A two-dimensional (2D) nanosheet of MoSSe (P-3m1) (4 layers) was studied in PBE+D3(BJ), where its E_vac − E_CBM equals 4.63 eV.

Within r2SCAN+rVV10, a (11-20) thin film of germanium telluride (about 8 Å thick, with Sn for the outermost Ge) is found to have an E_vac − E_CBM of 3.89 eV.

Within DFT (PBE), a (001) thin film of sodium thiophosphate (about 14 Å thick (on the ordered crystal's own axes), with Se for the outermost S) is found to have an E_vac − E_CBM of 3.60 eV.

Within DFT (PBE), the (10-10) facet of wurtzite indium phosphide (P63mc) (7.2 Å film) is found to have an E_vac − E_CBM of 4.18 eV. Experiment gives InP (zincblende, F-43m) an electron affinity of 4.38 eV.

The (001) facet of clausthalite (lead selenide) (12.4 Å film) was studied in r2SCAN meta-GGA, where its E_vac − E_CBM equals 3.27 eV. When PbSe (Fm-3m) is measured, the electron affinity is 4.2 eV.

Within DFT (PBE), the (110) facet of aluminum arsenide (4.1 Å film) is found to have an E_vac − E_CBM of 3.70 eV. Experimentally, AlAs (zincblende, F-43m) has an electron affinity of 3.5 eV (298 K).

The (11-20) facet of Al2NP (R3m) (6.9 Å film) was studied in rSCAN, where its E_vac − E_CBM equals 3.78 eV.

The (11-20) facet of InGaSbAs (P3m1) (6.6 Å film) was studied in DFT (PBE), where its E_vac − E_CBM equals 4.28 eV.

Within PBE+D3(BJ), a sheet of 3R-MoSe2 (R3m) (3 layers) (remark: doubtful) is found to have an E_vac − E_CBM of 3.94 eV.

Within HSE06@PBE, the (001) facet of silicon (16.3 Å film, hydrogen-capped) is found to have an E_vac − E_CBM of 3.68 eV.

Within DFT (PBE), the (11-20) surface of MgZnO2 (R-3m) (6.0 Å film) is found to have an E_vac − E_CBM of 3.48 eV.

A two-dimensional (2D) nanosheet of zirconium diselenide was studied in HSE06@PBE, where its E_vac − E_CBM equals 4.70 eV.